Calculated properties

We ran LAK on barium hafnium lead oxide (Ba4Hf3PbO12) (space group P4/mmm, tetragonal) and found that its cell volume per atom is 15.1 Å³/atom. When MnPSe (space group Pmn2_1, orthorhombic) is calculated with HSE06, the cell volume per atom is 14.1 Å³/atom. When barium strontium tin telluride (BaSrSnTe3) (space group C2/m, monoclinic) is calculated with MACE-MPA-0 (machine-learned potential), the cell volume per atom is 38.7 Å³/atom. We ran r²SCAN on AsGa2In2P2Sb (space group Pm, monoclinic) (at a pressure of 0.5 GPa) and found that its cell volume per atom is 25.4 Å³/atom. When ScHfZn4 intermetallic (space group P4/mmm, tetragonal) is calculated with r²SCAN, the cell volume per atom is 16.6 Å³/atom. We ran PBEsol on potassium cadmium indium selenide (KCd2InSe4) (space group I-42m, tetragonal) (under biaxial strain of +2% in the (001) plane) (remark: doubtful: it relaxed to a cell whose proportions differ from the given one's by over 8%) and found that its cell volume per atom is 30.3 Å³/atom. When lead tin sulfide (Pb3SnS4) (space group Amm2, orthorhombic) is calculated with LDA, the cell volume per atom is 23.7 Å³/atom. We ran HSE06 on Co3RuGeSi3 (space group R3) (remark: doubtful) and found that its cell volume per atom is 11.8 Å³/atom. We ran r²SCAN on Ti6Nb2VZn3 intermetallic (space group Cmmm, orthorhombic) and found that its cell volume per atom is 16.1 Å³/atom. We ran PET-OMat-S (machine-learned potential) on ZrNi2Cu3 intermetallic (space group Cmmm, orthorhombic) and found that its cell volume per atom is 13.4 Å³/atom. We ran r²SCAN on AsB4N2P (space group P3m1, trigonal) and found that its cell volume per atom is 9.3 Å³/atom. As measured, unstrained Mo (Im-3m) has a volume of 15.59 Å³/atom (diffraction). When Mo (space group Im-3m, cubic) (under biaxial strain of -0.8% in the (111) plane) is calculated with OFR2, the cell volume per atom is 15.3 Å³/atom. We ran HSE06 on BaLiSScSe2 (space group Cmcm, orthorhombic) (under biaxial strain of -1% in the (100) plane) and found that its cell volume per atom is 23.0 Å³/atom. When Fe2AlSi (space group Fm-3m) is calculated with HSE06, the cell volume per atom is 10.5 Å³/atom. We ran rVV10 on Ta2W4Mo intermetallic (space group R-3m, rhombohedral) and found that its cell volume per atom is 16.9 Å³/atom. When SrNiCuAl intermetallic (space group R3m, rhombohedral) is calculated with rVV10, the cell volume per atom is 20.7 Å³/atom. We ran PBEsol on MoNi3Zn2 intermetallic (space group P4/mmm, tetragonal) and found that its cell volume per atom is 11.9 Å³/atom. We ran LDA on nickel cobalt sulfide (NiCoS2) (space group P-4m2, tetragonal) and found that its cell volume per atom is 14.2 Å³/atom. We ran LDA on C2Ge7Sn (space group I-4m2, tetragonal) (under biaxial strain of +2% in the (100) plane) and found that its cell volume per atom is 18.6 Å³/atom. We ran PET-OMat-S+D3(BJ) (machine-learned potential) on potassium cadmium phosphide (KCdP) (space group P4/nmm, tetragonal) and found that its cell volume per atom is 24.9 Å³/atom. We ran r²SCAN on potassium lithium cadmium oxide (KLiCdO2) (space group P3m1, trigonal) and found that its cell volume per atom is 14.5 Å³/atom. Experiment gives unstrained Ga2O3 (C2/m) a volume of 10.44 Å³/atom (273 K, diffraction). We ran r²SCAN on β-Ga2O3 (uniaxially strained by -2% along [010]) and found that its cell volume per atom is 10.4 Å³/atom. We ran HSE06 on CaZr2Ir2 intermetallic (space group I4/mmm, tetragonal) and found that its cell volume per atom is 22.3 Å³/atom. We ran PBEsol on BeCN2 (space group I-4m2, tetragonal) (uniaxially strained by -1% along [001]) and found that its cell volume per atom is 9.4 Å³/atom.